Calculations on VF2Cl2 in P2/c (at 6 gigapascals) with r2SCAN+D3(BJ) yield a volume of 15.4 Å³ per atom. Calculations on In2SbGaAlAs5 in Cm with B3LYP yield a volume of 28.3 Å³ per atom. Calculations on SiGe in Pmna with DFT (r2SCAN) yield a volume of 21.4 Å³ per atom. With MACE-MPA-0 (machine-learned potential), we obtain for orthorhombic ZnSiN2 in Pna21 ((001) in-plane biaxial strain of -0.5%) a volume of 10.5 Å³ per atom. Experiment gives unstrained WSi2 (I4/mmm) a volume of 13.48 Å³/atom (diffraction). Calculations on hexagonal WSi2 in P6222 (+2% biaxial strain in the (10-10) plane) with DFT (r2SCAN) yield a volume of 13.8 Å³ per atom. Calculations on In4GeSb2Se in I-42m with hybrid DFT (HSE06) yield a volume of 32.3 Å³ per atom. Calculations on Cd3ZnSe4 in Amm2 with DFT (PBEsol) yield a volume of 26.6 Å³ per atom. With DFT (PBEsol), we obtain for Y6Zn2Al3In in I4mm a volume of 22.9 Å³ per atom. Calculations on GeSnS3Te in P3m1 with r2SCAN+rVV10 yield a volume of 23.1 Å³ per atom. With TM, we obtain for Sn2PAs in R3m a volume of 31.2 Å³ per atom. With hybrid DFT (HSE06), we obtain for MoS3 in Imma (+2% biaxial strain in the (001) plane) a volume of 19.2 Å³ per atom. In experiments on unstrained TiC (Fm-3m), the volume is 10.13 Å³/atom (diffraction). Calculations on B1 TiC (+1.5% [001] uniaxial strain) with GFN1-xTB (tight binding) yield a volume of 9.9 Å³ per atom. Calculations on SrLuCo4Ge4 in Cmmm with hybrid DFT (HSE06) yield a volume of 15.9 Å³ per atom. With r2SCAN+rVV10, we obtain for Y2NiZnSi2 in Pmm2 (at 7.5 GPa) a volume of 17.6 Å³ per atom. With PET-OMat-S (machine-learned potential), we obtain for VCoGe in F-43m a volume of 14.0 Å³ per atom. With HISS, we obtain for CoNi3Pd2 in P2/m (remark: doubtful: the cell isn't fully relaxed) a volume of 13.3 Å³ per atom. Calculations on Ca2O2BrCl2 in C2/m with DFT (r2SCAN) yield a volume of 21.6 Å³ per atom. With rVV10+U, we obtain for Sm2Ag2ZnHgGa4 in C222 a volume of 22.5 Å³ per atom. Calculations on InGa3N4 in Amm2 with DFT (r2SCAN) yield a volume of 12.4 Å³ per atom. When unstrained ZnO (P63mc) is measured, the volume is 11.90 Å³/atom (293 K, diffraction). Calculations on zinc-blende ZnO ((110) in-plane biaxial strain of -0.8%) with Tersoff (force field) yield a volume of 11.7 Å³ per atom. With rVV10, we obtain for WMoTeS2Se in Pm (remark: doubtful: it relaxed to a cell whose proportions differ from the given one's by over 8%) a volume of 21.4 Å³ per atom. With MACE-MPA-0+D3(BJ) (machine-learned potential), we obtain for K2Li4BiAs in Pmm2 a volume of 24.6 Å³ per atom. With GFN1-xTB (tight binding), we obtain for InGa6P7 in R3m a volume of 22.8 Å³ per atom. With PET-OMat-S (machine-learned potential), we obtain for La5YAl2C2 in I4/mmm a volume of 27.3 Å³ per atom.